r2SCAN meta-GGA predicts that Zr2MoWGe4Si4 (Pmm2, no. 25) (1 + 1 superlattice) has an atomic volume of 15.7 Å^3/atom.
DFT (PBE) gives LaCoNiGe2 (P4/mmm) (2 + 2 superlattice) an atomic volume of 17.5 Å^3/atom.
DFT (PBE) gives CoNiPd (P3m1, no. 156) an E_form of 0.07 eV/atom.
MACE-MPA-0 (machine-learned potential) predicts that HfGeSi2O8 (Pmm2) (2 + 2 superlattice) has an E_form of -2.65 eV/atom.
DFT (PBE) predicts that TaN (P-62m) has an atomic volume of 11.5 Å^3/atom. Experimentally, it has a volume of 11.34 Å³/atom (diffraction).
r2SCAN+rVV10 gives In2PAs (P-4m2, no. 115) an effective mass of electrons of 0.04 mₑ.
DFT-LDA predicts that a 2D sheet of ScGaS3 (two layers, parallel, S over S) (remark: doubtful: the k-mesh, or the interpolation on it, may be too coarse) has a work function φ of 4.18 eV.
LDA+U gives tetragonal lead titanate a hole effective mass (harmonic mean over directions) of 0.582 mₑ.
PW91 predicts that CsGeI2Br (Pmmm, no. 47) has a calculated energy band gap of 1.41 eV.
DFT (PBE) gives LaLuTa2O8 (C2, no. 5) (1 + 1 superlattice) an atomic volume of 13.0 Å^3/atom.
PET-OMAD-S (machine-learned potential) gives Ga4N2AsP (Pm, no. 6) (1 + 1 superlattice) an atomic volume of 15.7 Å^3/atom.
RPBE predicts that beta-lanthanum has a DOS within ~0.4 eV of EF of 1.700 states/eV per atom, a Drude ħω_p (rms average over x, y and z) of 4.986 eV and a directionally averaged resistivity–mean free path product of 8.684 10⁻¹⁶ Ω m².
PET-MAD-S 1.6 (machine-learned potential) predicts that TaVNbCN2 (Amm2, no. 38) (2 + 2 superlattice) has an atomic volume of 10.9 Å^3/atom.
r2SCAN meta-GGA gives Cs2Sn2IBr4Cl (P4/mmm, no. 123) (2 + 2 superlattice) a density of 4.030 g cm⁻³, an average nearest-neighbour interatomic distance of 3.111 Å, a lattice parameter a of 5.851 Å, a lattice constant c of 23.71 Å, a mean separation ⟨d⟩ between iodine and its 2 closest neighbors of 3.190 Å and a mean separation ⟨d⟩ between chlorine and its 2 closest neighbors of 2.738 Å.
MACE-MPA-0 (machine-learned potential) gives Mg2AuAgZnCd (P3m1, no. 156) (2 + 2 superlattice) a bulk modulus B of 59 GPa.
DFT (PBE) predicts that MgZnCd2Se4 (Pc, no. 7) (2 + 2 superlattice) has a density of 4.760 g cm⁻³, an average nearest-neighbour interatomic distance of 2.565 Å, a lattice parameter a of 6.978 Å, a b of 8.541 Å, a lattice constant c of 7.379 Å and a β angle of the conventional unit cell of 90.01 degrees.
DFT (PBEsol) predicts that AlGaPAs (Pmm2, no. 25) (1 + 1 superlattice) has a calculated energy band gap of 1.12 eV.
PBE+SOC gives BaFCl (P4/nmm) an atomic volume of 24.2 Å^3/atom. Measurements on it find a volume of 23.56 Å³/atom (diffraction).
PBE+D3(BJ) predicts that tungsten sulfoselenide (P-6m2, no. 187) (4 + 4 superlattice) has an atomic volume of 18.6 Å^3/atom.
HSEsol predicts that a sheet of SnS2 (two layers, turned 180°, S over S) has an IP of 7.37 eV.
DFT (PBEsol) gives In3Ga3P5As (Cm, no. 8) (1 + 1 superlattice) an atomic volume of 23.1 Å^3/atom.
PBE+D2 predicts that a 2D sheet of In2SeS (two layers, turned 180°, Se over In) has a calculated energy band gap of 1.22 eV.
PW91 gives FeCoNi (P3m1, no. 156) a DOS within ~0.4 eV of EF of 1.250 states/eV per atom, a spin polarisation of the electronic states near the Fermi level of -44.24 % and a largest atomic spin magnetic moment of 2.347 μ_B.
DFT (PBE) gives ScVSiGe (Pm) (1 + 1 superlattice) a calculated energy band gap of 0.00 eV.